Computed values

1. BiBa2Br (R-3m): DD-RSH-CAM calculated direct band gap 1.734 eV
2. C2H6N10S2 (P-1), +1% biaxial strain in the (001) plane: r²SCAN+D3(BJ) cell volume per atom 11 Å3/atom
3. NbAu3SeTe3 (R3m): vdW-DF3-opt2 calculated direct band gap 1.217 eV
4. MoTi4Si3 (Cmmm), at 4 GPa: r2SCAN DOS near E_F (about ±0.2 eV) 0.806 states/eV per atom
5. AlWTa2 (P4/mmm): optPBE-vdW calculated band gap E_g 0.0 eV
6. Nb5Ba2O9 (P4/mmm), +2% biaxial strain in the (001) plane: r2SCAN DOS near E_F (about ±0.4 eV) 0.185 states/eV per atom, strain energy E_s 13.76 meV/atom, average in-plane stress (σ_xx + σ_yy)/2 (tensile > 0) 7.894 GPa
7. MnZnF6 (P312): PBEsol transverse wave speed c_T in a polycrystalline solid 2.827 km s⁻¹, Θ_D (elastic) 419.4 K
8. VRb2FrTe4 (I-42m): PET-MAD-S 1.6 (machine-learned potential) heat of formation -0.9 eV/atom
9. Ti3TaSi4C8 (R3m), at 4 GPa: r2SCAN a-axis lattice constant 3.167 Å, c 64.23 Å, crystal density 4.758 g cm⁻³, avg. NN distance r_NN 1.925 Å, shortest center-to-vertex distance in the Si coordination polyhedron 1.883 Å, maximum first-shell bond length around silicon 1.925 Å
10. Mn2Cd2SeTe3 (P3m1), on the lattice of Cd2Zn2SeTe3: HSE06 magnetization M 1.2 μB/atom
11. Bi2MgO6 (P-31m): HSE06 calculated direct band gap 1.752 eV; vs experiment: Bi2MgO6 (P42/mnm): optical gap 1.61 eV (diffuse reflectance)
12. MgPt6Ga (P4/mmm): PBEsol heat of formation -0.5 eV/atom
13. InNi2Cu2Sc (P-4m2): r2SCAN crystal density 8.051 g cm⁻³, avg. NN distance r_NN 2.568 Å, a-axis lattice constant 4.906 Å, c 6.928 Å, mean distance d_avg of the 16 nearest atoms from the Sc site 2.907 Å
14. ReMoSe4 (P-6m2): rev-vdW-DF2 heat of formation -0.4 eV/atom
15. Sc4GeTe3 (Pm-3m), +2% biaxial strain in the (001) plane: PBEsol cell volume per atom 24 Å3/atom
16. HfSn3O8 (C222), on the lattice of Sn3GeO8: SG4 effective mass of electrons 0.34 m_e
17. InYF6 (R-3): PBEsol lowest zone-centre optic mode frequency (negative when imaginary) 40.85 cm-1
18. Pb8SSe7 (P-6m2): SCAN0 calculated band gap E_g 2.5 eV
19. GaNiHf (P-62m), +3% uniaxial strain along [0001], other dimensions held: MACE-MPA-0 (machine-learned potential) strain energy E_s 7.105 meV/atom, uniaxial stress (tension positive) 4.603 GPa
20. Sr2TeBr2 (R-3m): MACE-MPA-0+D3(BJ) (machine-learned potential) heat of formation -2.1 eV/atom
21. cubic K2TeCl6 (Fm-3m): PBEsol (remark: doubtful) cell volume per atom 28 Å3/atom; vs experiment: volume 28.96 Å³/atom (diffraction)
22. TaFe2 (Fd-3m): PET-OMat-S (machine-learned potential) (remark: without LO-TO splitting) ω_max(Γ) 363 cm-1
23. Sn4Au2Co (C2/m): r2SCAN heat of formation -0.1 eV/atom
24. Al5W (R32): LDA cell volume per atom 15 Å3/atom
25. CoAg2Sr2O2Se2 (I4/mmm): r2SCAN crystal density 6.483 g cm⁻³, avg. NN distance r_NN 2.493 Å, a-axis lattice constant 4.083 Å, c 19.66 Å, mean distance d_avg of the 4 nearest atoms from the Co site 2.041 Å; vs experiment: a = 4.102, c = 19.427 Å (298 K, powder neutron diffraction)
26. Sn2ZrS6 (P-31m), P-31m order with 33% unlike pairs: r²SCAN+rVV10 (remark: doubtful: it includes the strain energy of another functional's geometry) heat of formation -1.0 eV/atom
27. Sc6As4TeS (C2/m), -2% uniaxial strain along [001]: PBEsol calculated band gap E_g 0.0 eV
28. Ba2GeSe2S2 (P2_1/m): PBEsol (remark: doubtful) m_h* (harmonic average over directions) 0.365 m_e
29. GaCu2Sr2Ge3 (Amm2): PBEsol (remark: without LO-TO splitting) ω_max(Γ) 228 cm-1
30. Zn11Ca2Ba (Immm), +3.38% shear strain between [001] and [100]: PBEsol DOS near E_F (about ±0.4 eV) 0.360 states/eV per atom, strain energy E_s 1.525 meV/atom, shear stress 0.767 GPa
31. NiPdFe (Amm2): r2SCAN magnetization M 1.4 μB/atom
32. carbon disulfide (Cmce): LDA calculated band gap E_g 2.3 eV